Simulation summary

According to SCAN+rVV10, IrCoZnGa [F-43m] has an average volume per atom of 12.3 Å^3/atom.
At the DFT (PBEsol) level, U4ReOsAl6 [P-3m1] (+3% uniaxial strain along [0001]) shows an average strain perpendicular to the loading direction of -0.846 %.
According to r²SCAN+D3(BJ), cubic TeF6 [Im-3m, No. 229] (at a pressure of 6 GPa) has a calculated E_g of 5.67 eV.
According to HSE06+BSE, trigonal lead strontium tantalum oxide (Pb3SrTa2O9) [P-3m1, No. 164] has a n(589 nm) with excitonic effects of 2.412.
At the DFT (r2SCAN) level, cubic intermetallic TaW2Ru [Fm-3m, No. 225] shows an average volume per atom of 15.8 Å^3/atom.
According to r²SCAN+rVV10, rhombohedral Ga2Se2S [R3m, No. 160] (remark: doubtful: the cells may differ in a second way, such as a distortion that only some of them made, so their differences needn't come from the stated change) has an electron effective mass of 0.33 mₑ.
According to DFT (r2SCAN), rhombohedral indium aluminum nitride (In4Al3N7) [R3m, No. 160] (using the Sc4Al3N7 cell parameters) has a calculated E_g (direct) of 2.374 eV.
At the DFT (r2SCAN) level, FeNiAg2 [P4mm] shows a magnetic moment of 0.93 μB/atom.
According to hybrid DFT (HSE06), trigonal intermetallic Au3Ag4Cu2In3 [P3m1, No. 156] has a mean density of states in a window of roughly ±0.4 eV centred on E_F of 0.215 states/eV per atom.
According to optB86b-vdW, HgTe [P63/mmc] (at 0.5 GPa) has an average volume per atom of 34.4 Å^3/atom. Measurements on HgTe (F-43m) at ambient pressure find a volume of 33.50 Å³/atom (diffraction).
According to vdW-DF-C09, cyclododecasulfur (S) ((010)-plane biaxial strain: +2.4%, cell clamped out of plane) has a calculated E_g (direct) of 2.320 eV.
At the DFT (r2SCAN) level, hexagonal niobium mercury aluminum carbide (Nb4HgAlC2) [P-6m2, No. 187] shows an average volume per atom of 15.2 Å^3/atom.
At the DD-RSH-CAM level, ZrSeHBr [R3m] shows a calculated E_g (direct) of 2.900 eV.
At the DFT (r2SCAN) level, orthorhombic TaGeW2Si2 [Amm2, No. 38] shows a mean density of states in a window of roughly ±0.2 eV centred on E_F of 0.516 states/eV per atom.
According to DFT (PBEsol), rhombohedral indium tantalum fluoride (InTaF6) [R-3, No. 148] (remark: doubtful) has a harmonic average of the effective mass of holes over crystal directions of 1.230 mₑ.
At the HSE12 level, tetragonal intermetallic LaCu2Ga2 [P4/nmm, No. 129] shows a calculated E_g of 0.00 eV.
According to DFT (PBEsol), rhombohedral intermetallic FeCo3Ni3 [R3m, No. 160] has a magnetic moment of 1.30 μB/atom.
At the LDA+SOC level, tetragonal uranium iron phosphide (UFe2P2) [P4/nmm, No. 129] shows a mean density of states in a window of roughly ±0.2 eV centred on E_F of 1.234 states/eV per atom, a maximum spin magnetic moment on a single atom of 0.054 μ_B and a magnitude of the largest atomic orbital magnetic moment of 0.071 μ_B.
At the HSE06+D3 level, tetragonal CSe2 [P4_2/mnm, No. 136] shows an electron effective mass of 1.22 mₑ.
At the optB88-vdW level, tetragonal intermetallic NbW5Mo2 [P4/mmm, No. 123] shows a mean density of states in a window of roughly ±0.4 eV centred on E_F of 0.472 states/eV per atom.
According to PBEsol+DMFT, cubic intermetallic Mo3Au [Pm-3n, No. 223] has a calculated E_g of 0.00 eV.
According to DFT-LDA, trigonal Mo2W2SSe7 [P3m1, No. 156] (+1.5% biaxial strain parallel to (0001)) (remark: doubtful: the gap is so narrow that the bands may be inverted) has an electron effective mass of 0.65 mₑ.
According to EAM (force field), orthorhombic intermetallic CoCu5Pd3 [Imm2, No. 44] (at a pressure of 10 GPa) has an average volume per atom of 12.0 Å^3/atom.
At the DFT (PBEsol) level, tetragonal intermetallic CsCaBi [P4/nmm, No. 129] (at a pressure of 3 GPa) shows a stiffness matrix element C13 of 23.55 GPa, a stiffness matrix element C33 of 45.61 GPa, a stiffness matrix element C44 of 2.31 GPa, a Poisson's ratio from the Hill-averaged bulk and shear moduli of 0.388, a longitudinal wave velocity of the polycrystalline aggregate of 2.676 km s⁻¹ and a polycrystalline shear wave velocity of 1.146 km s⁻¹.
At the DFT-LDA level, cubic intermetallic MoCr4Zn [F-43m, No. 216] shows a formation enthalpy of 0.09 eV per atom.
According to MACE-MPA-0 (machine-learned potential), tetragonal GaBiO2S [P4mm, No. 99] has a G_VRH of 40.48 GPa, a Young's modulus (Voigt–Reuss–Hill average) of 107.0 GPa, a stiffness matrix element C11 of 160.8 GPa, a stiffness matrix element C12 of 99.11 GPa, a stiffness matrix element C13 of 56.22 GPa and a stiffness matrix element C33 of 160.2 GPa.
At the DFT (PBEsol) level, orthorhombic strontium calcium oxide (Sr3CaO4) [Cmmm, No. 65] shows a bulk modulus B of 98 GPa.
According to HISS, rhombohedral intermetallic VPd2Au [R-3m, No. 166] has a mean density of states in a window of roughly ±0.2 eV centred on E_F of 0.661 states/eV per atom, a mean carrier speed at the Fermi energy of 5.608 10⁵ m/s and a total energy with respect to the P4/mmm structure of 76.20 meV/atom.
According to DFT (r2SCAN), monoclinic intermetallic NbW2AgAl5 [C2, No. 5] ((100)-plane biaxial strain: +1%, cell clamped out of plane) has a nearest-neighbor distance averaged over all atoms of 2.638 Å, a minimum first-shell distance around Ag of 2.478 Å and a distance from Ag to its farthest first-shell neighbor of 3.042 Å.
According to DFT (PBEsol), monoclinic La4SbAs2Te [P2/m, No. 10] (remark: without LO-TO splitting) has an ω_max(Γ) of 164 cm-1.
At the EV93 level, TaVSi3C5 [Cm] shows a calculated E_g of 0.00 eV.
According to DFT (PBEsol), Na2RbAsF6 [Fm-3m] has a calculated E_g of 2.61 eV.